Li6Sr3Nb2O11 (Pmma): theory against experiment

Volume
- calculated, r2SCAN: 11.62 Å³/atom
- experiment: 11.65 Å³/atom (298 K, diffraction)